Compound  Symmetry  System  Theory  Remark  Average volume per atom [Å³ per atom]  measured
Hf-Nb-V-In compound Hf₆Nb₂VIn₃  Cmmm  -  PBEsol  -  20  -
nickel gallium silicide Ni₂Ga₂Si  P3̄m1  -  SCAN+rVV10  -  13  -
In5AlAs6  R3  -  r2SCAN  -  27  -
Sn₂Pt₂S₂Te₅Se  Cm  -  r2SCAN  doubtful: it relaxed to a cell whose proportions differ from the given one's by over 8%  28  -
strontium calcium oxide SrCa₅O₆  C2/m  -  r2SCAN  -  14  -
hexagonal close-packed Ni  -  -  r2SCAN  -  11  Ni (Fm-3m): volume = 10.94 Å³/atom (diffraction)
vanadium titanium molybdenum silicide V₂TiMoSi₄  Pmm2  -  MACE-MPA-0 (machine-learned potential)  -  14  -
lead tin selenide PbSn₅Se₆  C2/m  -  r2SCAN+rVV10  -  27  -
CoPt2Ni  P-1  -  MACE-MPA-0 (machine-learned potential)  -  14  -
rubidium scandium telluride RbScTe₂  R3̄m  -  PBEsol  -  33  -
Ga₄AsSb₃  Pmm2  -  PBEsol  -  27  -
Y₂ZrNiCu₂Al₃  Amm2  -  vdW-DF3-opt2  -  18  -
L12 AuNi₃  -  -  MS-PBEl  -  12  -
calcium niobium oxide Ca₃Nb₂O₈  C2/m  -  PBEsol  -  15  -
RhPdAs  F-43m  -  PBEsol  -  16  -
Ba-La-Cu compound BaLa₂Cu  P4mm  -  HSE06  -  36  -
Hf-Ta-Co-Ni compound HfTaCoNi  Amm2  -  r2SCAN+rVV10  -  15  -
Mo-Ru-Ni compound MoRu₂Ni  P4/mmm  -  r2SCAN+rVV10  -  13  -
zirconium vanadium niobium nitride ZrV₂NbN₄  P4/mmm  -  PBEsol  not the ground state  10  -
Ta-Co-Ni compound Ta₂CoNi₃  R3̄m  -  r2SCAN+rVV10  -  12  -
Ta-V-Sn compound TaVSn₂  I4mm  at 2 GPa  MS-B86bl  -  20  -
Sr-Ni-In-Sn compound Sr₂Ni₂In₃Sn₃  C2  -  HSEsol  -  24  -
In3Ga2P5  I-4m2  -  GFN1-xTB (tight binding)  -  25  -
Ti-Rh compound TiRh₅  Cmmm  at 10 GPa  PET-MAD-S 1.6 (machine-learned potential)  -  13  -